Computed values

We ran PBEsol on orthorhombic PSSb₂Sc₄ [Cmmm] and found that its formation enthalpy is -1.28 eV per atom.
We ran r2SCAN on the (11-20) surface of MgCdSSe [P3m1] (4.2 Å film) and found that its ionization potential (IP) is 6.57 eV.
We ran PBEsol on Ge substituting for Pb (14-fold site) in Li8Pb3 [C2/m] (1 in 9) and found that its electronic DOS in a window of about ±0.4 eV centered on the Fermi energy is 0.231 states/eV per atom.
When the neutral Br self-interstitial in triclinic Br₂Se₂Zr [P1̄] (30-atom host supercell) is calculated with r²SCAN+D3(BJ), the maximum atomic displacement in the host lattice is 0.389 Å.
When Cl substituting for F in PtAgF6 [R-3] (1 in 24) is calculated with HSE06, the electronic DOS in a window of about ±0.4 eV centered on the Fermi energy is 0.457 states/eV per atom.
When a (311)-oriented L12 Fe₃Ga surface (slab thickness = 5.4 Å) is calculated with PBEsol, the net magnetization is 1.81 μB per atom.
When triclinic C₃Hf₂Zr₂ [P1̄] is calculated with r2SCAN, the a-axis length is 3.314 Å, the unit-cell parameter b is 5.702 Å, the c-axis lattice parameter is 5.734 Å, the density is 9.347 g/cc, the average nearest-neighbor distance ⟨d_NN⟩ is 2.269 Å and the shortest interatomic distance d_min is 2.260 Å.
We ran PBEsol on a (110)-oriented cubic O₂Pa surface [Fm3̄m] (slab thickness = 9.5 Å) and found that its surface energy γ is 1.49 J m-2.
When an ultrathin sheet of Se₂Te is calculated with PBEsol+D3, the ionization potential (IP) is 5.75 eV.
We ran r2SCAN on Te substituting for Bi (site 2 of 2) in La6As2SbBi3 [P-1] (1 in 9) and found that its a-axis length is 4.571 Å, its unit-cell parameter b is 9.192 Å, its c-axis lattice parameter is 10.26 Å, its mean distance between the dopant and its 6 nearest neighbours is 3.343 Å and its volumetric strain based on volume per atom is -0.391 %.
We ran r2SCAN on a Si-for-P substitution (next to 1 Al and 3 Ga) in monoclinic ordered Ga₃.₅Al₀.₅N₃P [Cm] (1 in every 4 substituted) and found that its a-axis length is 12.59 Å, its unit-cell parameter b is 3.278 Å, its c-axis lattice parameter is 11.67 Å, its mean distance between the dopant and its 4 nearest neighbours is 2.304 Å and its volumetric strain based on volume per atom is 0.392 %.
When the (001) surface of NiSiO3 [C2/c] (7.3 Å film) is calculated with PBEsol (remark: doubtful: the cells may differ in a second way, such as a distortion that only some of them made, so their differences needn't come from the stated change), the CBM depth below vacuum is 5.69 eV.
We ran PBEsol on a (010)-oriented monoclinic GaLa₂Ni₂ surface [C2/c] (slab thickness = 11.0 Å) and found that its surface energy γ is 1.23 J m-2.
When a (001)-oriented triclinic Pb₅S₇Sn₂ surface [P1̄] (slab thickness = 9.2 Å) is calculated with PET-OMat-S (machine-learned potential), the surface energy γ is 0.18 J m-2.
We ran LDA on a (100)-oriented monoclinic CoNiZr₂ surface [P2₁/m] (slab thickness = 9.8 Å) (remark: doubtful: it includes the strain energy of another functional's geometry) and found that its surface energy γ is 1.83 J m-2.
We ran r2SCAN on orthorhombic As₃Fe₅Sb [Imm2] and found that its average volume per atom is 15.5 Å³/atom.
When a neutral Au vacancy defect (site 3 of 3) in tetragonal Au₄Ga₃Y₂Zn [P4̄m2] (30-atom host supercell) is calculated with r2SCAN, the electronic DOS in a window of about ±0.4 eV centered on the Fermi energy is 0.483 states/eV per atom.
We ran PBEsol on a (010)-oriented monoclinic Hg₂Te₃Zn surface [Cc] (slab thickness = 20.3 Å) and found that its CBM depth below vacuum is 4.48 eV.
When LaY3Hf4O14 [R-3m] is calculated with PBEsol, the average volume per atom is 13.0 Å³/atom.
We ran r²SCAN+D3(BJ) on an ultrathin sheet of monoclinic ordered HfS₁.₅Se₀.₅ [Pm] (4-layer slab) (remark: doubtful: two programs disagree under rVV10) and found that its harmonic mean of the directional hole effective masses is 0.247 mₑ.
When H4NCl [P-43m] is calculated with HSE06, the theoretical E_g is 6.45 eV.
We ran r2SCAN on a (110)-oriented tetragonal AuPt₄ surface [I4/m] (slab thickness = 13.3 Å) and found that its surface energy γ is 2.10 J m-2.
We ran HSE06 on the (101) surface of Co2PtAl3 [P4/mmm] (10.7 Å film) (remark: doubtful: it includes the strain energy of another functional's geometry) and found that its surface energy γ is 2.44 J m-2.
When a Zn-for-Ga substitution (site 3 of 4) in orthorhombic ordered GaAs₀.₅Sb₀.₅ [Pmn2₁] (1 in every 16 substituted) is calculated with r²SCAN+D3(BJ)-ATM, the substitution energy is 0.55 eV.
When wurtzite InP [P63mc] is calculated with M05-2X, the theoretical widest band gap in the vicinity of the Fermi level is 3.832 eV and the theoretical gap between the highest occupied and lowest unoccupied levels is 3.832 eV. Experiment gives InP (P63mc) a band gap of 1.42 eV (nanostructure, 300 K, photoluminescence).
We ran r²SCAN+rVV10 on a (100)-oriented orthorhombic Fe₂LaNP surface [Cmcm] (slab thickness = 3.7 Å) and found that its surface energy γ is 1.88 J m-2.
We ran PBEsol on orthorhombic CoCr₃ [Cmcm] (remark: doubtful) and found that its longitudinal sound speed in the polycrystalline material is 7.134 km s⁻¹, its transverse wave speed c_T in a polycrystalline solid is 3.910 km s⁻¹ and its θ_D from the mean sound velocity is 581.7 K.
We ran PBEsol on a (100)-oriented stannite-type CuInS₄Zn₂ surface (slab thickness = 10.8 Å) and found that its ionization potential (IP) is 5.10 eV.
We ran LDA+U on hexagonal Cl₃Pu [P6₃/m] and found that its average volume per atom is 23.4 Å³/atom. In the lab, it shows a volume of 24.99 Å³/atom (diffraction).
We ran MS1 on a Ga-for-Sn substitution in tetragonal BaIn₂Ir₄Sn₄ [I4̄2m] (1 in every 12 substituted) (remark: doubtful: it includes the strain energy of another functional's geometry) and found that its substitution energy is 0.39 eV.
We ran optPBE-vdW on orthorhombic AgIn₅La₆ [Cmmm] and found that its electronic DOS in a window of about ±0.4 eV centered on the Fermi energy is 0.935 states/eV per atom.
When a (100)-oriented tetragonal IrPtSi₂Y surface [P4/nmm] (slab thickness = 4.1 Å) is calculated with HSE12, the theoretical E_g is 0.00 eV.